With DFT (PBEsol), we obtain for orthorhombic nickel germanide (Pnma) a volume of 13 Å3/atom. In experiments on it, the volume is 13.40 Å³/atom (diffraction).

Calculations on Mg2CdHg3S6 (Cm) with PBEsol+D3(BJ) (remark: doubtful: it includes the strain energy of another functional's geometry) yield an excess enthalpy over a mechanical mixture of R3m CdHgS2 and R3m MgHgS2 of 1.410 meV atom⁻¹.

With DFT (PBEsol), we obtain for a neutral Al-on-Cu antisite (site 2 of 2) in Cu3Al (P4/mmm) (32-atom cell) an average outward displacement of the defect's nearest neighbors of 0.021 Å and a largest displacement of a host atom of 0.083 Å.

With DFT (LDA), we obtain for the (110) surface of Y2Sc2InN5 (I4/mmm) (4.7 Å film) a calculated Eg^dir of 0.322 eV.

With WC, we obtain for the (010) surface of Ge2SeTe (Cm) (8.1 Å film) (remark: doubtful: it includes the strain energy of another functional's geometry) a surface energy σ of 0.4 J m-2.

Calculations on SnWS2Te2 (Imm2) with DFT (PBEsol) yield a unit-cell parameter a of 7.019 Å, a cell parameter along the b axis of 8.298 Å, a c-axis length of 11.37 Å, a calculated density of 6.237 g/cm^3, an avg. NN distance rNN of 2.553 Å and a shortest interatomic distance of 2.348 Å.

Calculations on ferroelectric LiNbO3 (R3c) with DFT (r2SCAN) yield a volume of 11 Å3/atom. In experiments on it, the volume is 10.62 Å³/atom (diffraction).

With HSE06@PBE, we obtain for SnHfPbBaO6 (I-4) a calculated VBM–CBM gap of 4.7 eV.

Calculations on SnSi3C4 (P3m1) with PET-OMAD-S (machine-learned potential) yield a volume of 12 Å3/atom.

Calculations on a two-dimensional (2D) nanosheet of GeSb2Se2Te2 (R3m) (number of layers: 1) with rev-vdW-DF2 yield a formation energy from the elements of -0.1 eV per atom.

Calculations on the (11-20) face of ordered Ga0.5Al0.5P0.75As0.25 (R3m) (7.9 Å thick film) with DFT (LDA) yield a conduction band minimum below the vacuum level of 4.4 eV.

With PBE+D3, we obtain for the (010) face of ordered Ga0.5Al0.5N (Cm) (7.9 Å thick film) (remark: doubtful: it includes the strain energy of another functional's geometry) a surface energy σ of 2.4 J m-2.